1. H-form P₄O₁₀: PBE E_f -1.9 eV per atom; vs observed: formation enthalpy -2984 kJ/mol (hexagonal, 298.15 K, relative to white P)
2. cubic Laves phase Ir₂Sc: RPBE E_f -0.7 eV per atom; vs observed: formation enthalpy -198.9 kJ/mol, or -0.6872 eV/atom (powder, direct synthesis calorimetry)
3. NaB₁₅ in Imma, #74: SCAN E_f -0.1 eV per atom
4. rhombohedral perovskite CsGeBr₃: rVV10 E_f -1.2 eV per atom